Calculated properties

| crystal | symmetry | system | method | remark | formation energy [eV/atom] | experiment |
|---|---|---|---|---|---|---|
| NiPtMn2 | I4/mmm | - | GGA-PBEsol | not the ground state; doubtful: it includes the strain energy of another functional's geometry | -0.09 | - |
| TiO2(B) | C2/m | - | GGA-PBE | - | -3.06 | TiO2 (P42/mnm): formation enthalpy -943.9 kJ/mol (298 K, CODATA review of thermochemical data) |
| SiC3 | Cc | - | r²SCAN | - | 0.65 | - |
| TiAlGa2O6 | R3 | - | GGA-PBEsol | - | -2.41 | - |
| W3Ge2Si4 | C2/m | - | GGA-PBEsol | doubtful: it includes the strain energy of another functional's geometry | -0.21 | - |
| SnPtSe4 | C2/m | sheet, 1 layer | MACE-MPA-0 (machine-learned potential) | doubtful: it includes the strain energy of another functional's geometry | -0.35 | - |
| 1T-NbS2 | - | two-dimensional crystal, 1 layer | optB88-vdW | doubtful: it includes the strain energy of another functional's geometry | -1.13 | - |
| LiBeAs | P4/nmm | - | PET-MAD-S 1.6+D3(BJ) (machine-learned potential) | - | -0.59 | - |
| InGa3AlAs5 | Cm | - | PET-OMAD-S (machine-learned potential) | - | -0.30 | - |
| Sb4Te3Se3 | Cm | - | GGA-PBE | doubtful: it includes the strain energy of another functional's geometry | -0.16 | - |
| Pb2SnO3 | P21/m | two-dimensional crystal, 1 layer | rev-vdW-DF2 | - | -1.25 | - |
| NiAuAg6In4 | Cm | - | GGA-PBEsol | - | -0.05 | - |
| InGaSe2 | P63mc | two-dimensional crystal, 1 layer | optB86b-vdW | doubtful: it includes the strain energy of another functional's geometry | -0.44 | - |
| AlInO3 | R3c | - | SevenNet-0 (machine-learned potential) | - | -2.25 | - |
| AlIn3P2As2 | P1 | - | PET-OMAD-S+D3(BJ) (machine-learned potential) | - | -0.21 | - |
| Sn2Si7Ge | Cm | - | DFT-LDA | doubtful: it includes the strain energy of another functional's geometry | 0.09 | - |
| Hf2SnS6 | C2/m | two-dimensional crystal, 1 layer | GGA-PBEsol | doubtful: it includes the strain energy of another functional's geometry | -1.18 | - |
| YBiSSe2 | R3m | - | PET-OMat-S+D3(BJ) (machine-learned potential) | - | -1.22 | - |
| Th2S3-type Ti2O3 | - | - | LAK | doubtful: it includes the strain energy of another functional's geometry | -3.14 | Ti2O3 (R-3c): formation enthalpy -1521.9 kJ/mol |
| HfNb2VC4 | R3m | - | GGA-PBE | - | -0.64 | - |
| Pt2NiTe3 | C2/m | - | GGA-PBE | doubtful: it includes the strain energy of another functional's geometry | -0.25 | - |
| NaBiTiSnO6 | R3 | - | MACE-MPA-0 (machine-learned potential) | - | -2.12 | - |
| PtSeTe | P3m1 | - | GGA-PBE | doubtful: it includes the strain energy of another functional's geometry | -0.31 | - |
| RbNa3 | Fm-3m | - | PET-OMat-S (machine-learned potential) | - | 0.04 | - |